Calculations on zinc(II) oxide (space group #194) with rev-vdW-DF2 (remark: doubtful) yield a density of 4.676 g/cm³ and a lattice constant c of 6.229 Å. In the lab, ZnO (P63mc) shows a density of 5.606 g/cm³ (bulk).

Calculations on GeTi2O6 (space group C222) with DFT-PBE yield a volume of 19.2 Å³/atom.

Calculations on L12 Ni3Pd (FM) with DFT-PBEsol yield a volume of 11.5 Å³/atom.

With DFT-PBEsol, we obtain for PdAu (space group #74) an energy of formation of -0.06 eV/atom.

Calculations on NaYS2 (space group R-3m) with DFT-PBE yield a calculated band gap of 2.32 eV. As measured, NaYS2 (R-3m) has a band gap of 4.01 eV (doped, band edge in photoluminescence excitation).

Calculations on Hf3Co3GeSi2 (space group #189) with WC (remark: doubtful) yield a net moment of 0.05 μB/atom.

Calculations on PbSn (space group Pm-3m) with WC yield a volume of 28.1 Å³/atom.

Calculations on niobium germanium carbide (space group #156) with SevenNet-l3i5 (machine-learned potential) (remark: without LO-TO splitting) yield a top optical phonon of 741 cm-1.

Calculations on niobium metal with DFT-r2SCAN yield a volume of 17.9 Å³/atom. In the lab, Nb (Im-3m) shows a volume of 17.98 Å³/atom (diffraction).

Calculations on In3GaN4 (space group #160) with PET-OMat-S (machine-learned potential) yield a volume of 15.0 Å³/atom.

Calculations on TiPtSi2 (space group Pmn21) with DFT-PBE yield a volume of 14.6 Å³/atom.

With PET-MAD-S 1.6 (machine-learned potential), we obtain for KAgSnF6 (space group F-43m) a longitudinal speed of sound in a polycrystal of 3.851 km/s, a transverse speed of sound in a polycrystal of 1.574 km/s and an elastic Debye temperature of 200.7 K.

Calculations on Mg2Zn4SSe5 (space group #156) with MACE-MPA-0+D3(BJ) (machine-learned potential) yield a bulk modulus of 60 GPa.

With DFT-PBE, we obtain for Sn2CGe (space group #31) (at p = 2 GPa) a density of states within about 0.2 eV of the Fermi level of 0.087 states/eV per atom.

Calculations on Sc3InN4 (space group #65) with GLLB-SC yield a mean electron mass of 0.41 m_e.

Calculations on Al4Te2SeS (space group #156) (at p = 1 GPa) with PBE+D3(BJ) yield a lowest optical phonon at the zone centre (negative if imaginary) of 28.55 cm⁻¹.

Calculations on Ge2Si (space group #164) with DFT (LDA) yield a volume of 21.0 Å³/atom.

Calculations on NiAl3 (space group R-3m) (+0.75% biaxial strain in the (0001) plane) with DFT (LDA) yield a volume of 13.7 Å³/atom.

With DFT-PBE, we obtain for an ultrathin sheet of Al2SeS (in-plane ε_xx = ε_yy = -1%) an ionization energy of 6.02 eV.

Calculations on Mn2SiMoO7 (space group #8) with PBEsol+U yield a net moment of 0.91 μB/atom.

Calculations on Sn2SbTaO6 (space group #123) (at p = 8 GPa) with DFT-r2SCAN yield a density of states within about 0.2 eV of the Fermi level of 0.220 states/eV per atom.

Calculations on tantalum(V) oxide (space group #65) (ε_[010] = +1%, uniaxial) with DFT-PBE yield an energy relative to the unstrained cell of 1.083 meV/atom and a uniaxial stress, positive in tension of 2.457 GPa.

Calculations on an ultrathin sheet of SnBi2Se2Te2 with DFT (LDA) (remark: doubtful) yield an electron affinity of 4.85 eV.

Calculations on RuRhAl2 (space group #225) with DFT-r2SCAN yield a volume of 13.2 Å³/atom.

Calculations on SnGe2C (space group #156) with r²SCAN+rVV10 yield a volume of 19.2 Å³/atom.

With DFT-PBEsol, we obtain for cubic SrTiO3 (space group Pm-3m) (+3% uniaxial strain along [001]) (remark: without LO-TO splitting) a top optical phonon of 536 cm-1. When unstrained SrTiO3 (cubic perovskite, Pm-3m) is measured, the highest zone-centre phonon is 546.1 cm⁻¹ (single crystal, 300 K, FTIR reflectivity).

Calculations on In2Al2P3As (space group #6) with r²SCAN+D3(BJ) (remark: doubtful: it includes the strain energy of another functional's geometry) yield an energy of formation of -0.50 eV/atom.

With PET-OMat-S (machine-learned potential), we obtain for Fe2PtPdNi4 (space group #47) (-2% (001) biaxial strain) a volume of 12.1 Å³/atom.

With PET-OMat-S (machine-learned potential), we obtain for Re2CoSi (space group #216) a lowest optical phonon at the zone centre (negative if imaginary) of 160.2 cm⁻¹.

With MACE-MPA-0 (machine-learned potential), we obtain for PbSnSTe (space group #8) an energy of formation of -0.41 eV/atom.

Calculations on Mo2S3Te (space group P3m1) with GW (G₀W₀@PBE) yield a calculated smallest direct gap of 1.349 eV.

Calculations on Ga2PSb (space group #166) (lattice parameters set to In2PSb values) with SCAN (remark: doubtful) yield a density of states at the Fermi level of 0.525 states/eV per atom and a mean Fermi velocity of 9.868 10⁵ m/s.